DFT results

Within r²SCAN, Ag2PbP2 (space group Cmcm) (treated as non-magnetic) is found to have a calculated band-gap energy of 0.0 eV.
Sc2Zr3ZnSb3 (space group P63/mcm) was studied in r2SCAN+rVV10, where its calculated band-gap energy equals 0.0 eV.
W7Sb4S14 (space group P-3) was studied in DD-r2SCANH with spin-orbit coupling, where its calculated band-gap energy equals 1.0 eV.
Within r²SCAN, Ni2Co3Te8 (space group P-3m1) is found to have a calculated band-gap energy of 0.0 eV.
Within HSE06, ordered Sn0.1Ge0.7Si0.2 (space group P21) is found to have a calculated band-gap energy of 0.6 eV.
Within HSE06, CsCdGa3Sn4Te4 (space group P-3m1) (remark: without spin-orbit coupling) is found to have a calculated band-gap energy of 0.1 eV.
GdMg11FeSi11O36 (space group Pm) was studied in HSE06, where its calculated band-gap energy equals 3.0 eV.
Within HSE06, RaZn3O4 (space group P3121) is found to have a calculated band-gap energy of 2.8 eV.
Within HSE06, Nd4Si2O7S3 (space group I41/amd) (remark: 4f levels left out) is found to have a calculated band-gap energy of 3.6 eV.
K2Zn3O4 (space group C2/c) was studied in an optimally tuned hybrid with spin-orbit coupling, where its calculated band-gap energy equals 4.0 eV.
Within HSE06, PdTi11O24 (space group C222) is found to have a calculated band-gap energy of 3.1 eV.
Within HSE06, InGaTe2 (space group Pnnm) is found to have a calculated band-gap energy of 1.4 eV.
indium monotelluride (space group P63/mmc) was studied in r2SCAN+rVV10, where its calculated band-gap energy equals 0.7 eV. Experimentally, InTe (P63/mmc) has a band gap of 2.1 eV (film, 1 layer, scanning tunnelling spectroscopy).
Within HSE06, Sr2BeSb2 (space group Pmmn) is found to have a calculated band-gap energy of 0.1 eV.
HfSn3O8 (space group Cmmm) was studied in HSE06, where its calculated band-gap energy equals 3.7 eV.
Ba6IrO8 (space group Fm-3m) was studied in HSE06, where its calculated band-gap energy equals 1.6 eV.
Sr2MgSe3 (space group Cmc21) was studied in HSE06, where its calculated band-gap energy equals 3.1 eV.
Tl4MoO5 (space group P213) was studied in HSE06, where its calculated band-gap energy equals 3.3 eV.
Y2Ge2Te5 (space group P-3m1) was studied in HSE06, where its calculated band-gap energy equals 1.3 eV.
Within r2SCAN+rVV10, BaSr2La2YTe6 (space group P-4m2) is found to have a calculated band-gap energy of 0.0 eV.
Cs3Cu6Ti2ReTe4Se8 (space group P1) was studied in r2SCANh, where its calculated band-gap energy equals 0.5 eV.
Within HSE06, PbCu12Be5Ge6Se24 (space group C2) is found to have a calculated band-gap energy of 0.9 eV.
Within r²SCAN, Sc2SnO (space group Pnma) is found to have a calculated band-gap energy of 0.0 eV.
AlO(OH) (space group P63mc) was studied in HSE06, where its calculated band-gap energy equals 7.9 eV.